With r2SCAN, we obtain for Mn3Pd4Ge (I4/mmm) a cell volume per atom of 15 Å3/atom.
With r2SCAN, we obtain for tetragonal ZnPt5Pd2 (I4/mmm) a cell volume per atom of 15 Å3/atom.
Calculations on monoclinic TlFr5Br6 (C2/m) with r²SCAN+rVV10 yield a cell volume per atom of 47 Å3/atom.
Calculations on orthorhombic Co8LaP5 (Pmmn) with r2SCAN yield a cell volume per atom of 12 Å3/atom. As measured, Co8LaP5 (Pmmn) has a volume of 12.60 Å³/atom (diffraction).
With r2SCAN, we obtain for tetragonal SnIrNi2 (P4/mmm) a cell volume per atom of 14 Å3/atom.
Calculations on triclinic C15H22O3 (P1) with r²SCAN+rVV10 yield a cell volume per atom of 8 Å3/atom. Experiment gives it a volume of 8.65 Å³/atom (123 K, diffraction).
With r2SCAN, we obtain for orthorhombic ReCa2RbN4 (Pmn2_1) a cell volume per atom of 18 Å3/atom.
With r2SCAN, we obtain for cubic BiRh4Y (F-43m) a cell volume per atom of 18 Å3/atom.
Calculations on ScHf3Te8 (R-3m) with r²SCAN+rVV10 yield a cell volume per atom of 31 Å3/atom.
Calculations on monoclinic NiSrIO6 (C2) with r2SCAN yield a cell volume per atom of 13 Å3/atom.
Calculations on tetragonal Mg2AcEu (P4/mmm) with r2SCAN yield a cell volume per atom of 34 Å3/atom.
With r2SCAN, we obtain for monoclinic GaAuBa4 (C2/c) a cell volume per atom of 44 Å3/atom.
Calculations on monoclinic RhCd2F8 (C2/m) with r2SCAN yield a cell volume per atom of 13 Å3/atom.
Calculations on rhombohedral HfInS2 (R3m) with r2SCAN yield a cell volume per atom of 24 Å3/atom.
Calculations on LaPdSi (P63/mmc) with r2SCAN yield a cell volume per atom of 23 Å3/atom.
With r²SCAN+rVV10, we obtain for Bi3MnSe6 (R3) a cell volume per atom of 28 Å3/atom.
Calculations on orthorhombic Ga2Cu3Sr (Cmcm) with r2SCAN yield a cell volume per atom of 18 Å3/atom.
Calculations on triclinic C15H18N2O2S (P-1) with r²SCAN+rVV10 yield a cell volume per atom of 9 Å3/atom.
Calculations on SrCa2Sb2 (P-3m1) with r²SCAN+rVV10 yield a cell volume per atom of 36 Å3/atom.
Calculations on monoclinic MnCuTe4 (P2/m) with r²SCAN+rVV10 yield a cell volume per atom of 26 Å3/atom.
Calculations on cubic NiCd6O8 (Fm-3m) with r²SCAN+U yield a cell volume per atom of 13 Å3/atom.
With r2SCAN, we obtain for monoclinic SnPt2BaAs (P2_1/m) a cell volume per atom of 23 Å3/atom.
Calculations on monoclinic C6H14CuN2O5 (C2/c) with r²SCAN+rVV10 yield a cell volume per atom of 8 Å3/atom. When C6H14CuN2O5 (C2/c) is measured, the volume is 8.56 Å³/atom (193 K, diffraction).
Calculations on ThCoAs (P-3m1) with r2SCAN yield a cell volume per atom of 19 Å3/atom.
With r2SCAN, we obtain for monoclinic TiCu3CsS4 (P2_1/m) a cell volume per atom of 23 Å3/atom.
With r2SCAN, we obtain for orthorhombic UBiPb2O8 (Cmmm) a cell volume per atom of 16 Å3/atom.
Calculations on monoclinic WEr2O6 (P2/c) with r2SCAN yield a cell volume per atom of 12 Å3/atom.
With r2SCAN, we obtain for tetragonal PtRhCr (I4mm) a cell volume per atom of 14 Å3/atom.
Calculations on monoclinic GdI3O9 (P2_1/c) with r2SCAN yield a cell volume per atom of 16 Å3/atom. Experimentally, it has a volume of 15.49 Å³/atom (diffraction).
With r2SCAN, we obtain for triclinic Nd2W2O13Te2 (P-1) a cell volume per atom of 14 Å3/atom. Experimentally, it has a volume of 13.75 Å³/atom (293 K, diffraction).
With r²SCAN+rVV10, we obtain for triclinic C16H17ClO (P-1) a cell volume per atom of 9 Å3/atom.
With r2SCAN, we obtain for rhombohedral Sn2CuPd4Sr (R-3m) a cell volume per atom of 20 Å3/atom.